Simulation summary

Task: estimate the HSE06+D3(BJ) result for a neutral Sb vacancy (next to 1 Se and 5 Te) in Sb2SeTe2 [P21/m] (40-atom cell).
Answer: theoretical largest gap near EF 0.690 eV and theoretical highest occupied to lowest unoccupied eigenvalue gap 0.000 eV
As measured, undoped Sb2SeTe2 (alloy, R-3m) has a band gap of 0.24 eV (300 K, infrared transmission).

Task: estimate the HSE06 result for a (001)-oriented surface of Ti2Pd5 intermetallic [C2/c] (10.6 Å slab) (remark: doubtful: it includes the strain energy of another functional's geometry).
Answer: E_surf 1.77 J/m2